According to HSE06+D3, ordered W₀.₅Mo₀.₅Se₂ [Cm] (under an applied pressure of 4 GPa) has a calculated electronic band gap of 1.19 eV. Experiment gives W0.5Mo0.5Se2 (monolayer, P63/mmc) an optical gap of 1.65 eV (monolayer, 12 K, photoluminescence).
According to DD-RSH-CAM, YScO3 [R32] has a calculated min. direct gap of 7.676 eV.
At the TASK level, GdVO4 [P2/c] (on the lattice of GdTaO4) shows a maximum atom-resolved spin moment of 6.756 μ_B.
At the PET-OMat-S (machine-learned potential) level, Ru₅Si [P2/m] shows a V/N of 13.7 Å3/atom.
At the SCAN+rVV10 level, LaBiO₂Te [I4mm] shows a V/N of 21.0 Å3/atom.
According to PET-OMAD-S (machine-learned potential), MgZn₂Se₃ [P4̄m2] has a V/N of 23.6 Å3/atom.
According to GGA-PBEsol, InTaSe₄ [P2/c] (+2% strain along [100], no Poisson relaxation) (remark: without LO-TO splitting) has a highest Γ-point phonon frequency of 219 1/cm.
At the HSE06 hybrid DFT level, Ba₂Sn₃O₈ [C2/m] (-1.5% (001) biaxial strain) shows a V/N of 15.9 Å3/atom.
According to r2SCAN meta-GGA, LaAg₂GaS₄ [I4̄] (remark: without LO-TO splitting) has a highest Γ-point phonon frequency of 340 1/cm.
At the DFT-LDA level, LuAu₄Sn [P6/mmm] (remark: doubtful: it includes the strain energy of another functional's geometry) shows a formation energy from the elements of -0.41 eV/atom.
At the PET-OMat-S (machine-learned potential) level, Al₄BNAs₄ [R3m] shows a formation energy from the elements of -0.26 eV/atom.
According to PET-MAD-S 1.6 (machine-learned potential), Cu₂GaBTe₄ [I4̄] has a C44 of 41.70 GPa, a maximum zone-centre phonon frequency ω_max of the modelled cell of 464.8 1/cm, a polycrystalline Poisson's ratio ν (Hill average) of 0.273, a polycrystalline longitudinal sound velocity of 4.062 km/s, a transverse sound velocity v_t of the polycrystalline aggregate of 2.270 km/s and a Debye temperature derived from elastic moduli of 259.0 K.
At the HSE06 hybrid DFT level, Ti₂GaGe₃ [Amm2] (+2.4% (001) biaxial strain, out-of-plane dimension fixed) shows a strain energy per atom of 18.14 meV atom⁻¹ and a half-trace of the in-plane stress tensor (compression negative) of 7.225 GPa.
According to HSE06+D3, AlSiS₃ [P3̄1m] has a mass per unit volume of 2.530 g/cm^3, an avg. NN distance r_NN of 2.193 angstrom, a unit cell dimension a of 5.905 angstrom, a lattice parameter c of 6.574 angstrom and an average Al-site bond length (6 nearest neighbors) of 2.453 angstrom.
At the GAM level, CaY₃Pt₄Cd₂ [C2] shows a calculated electronic band gap of 0.00 eV.
At the r2SCAN+D3(BJ) level, BiSbAs₂ [R3m] (+0.5% uniaxial strain parallel to [11̄00]) shows an average strain perpendicular to the loading direction of -0.169 %.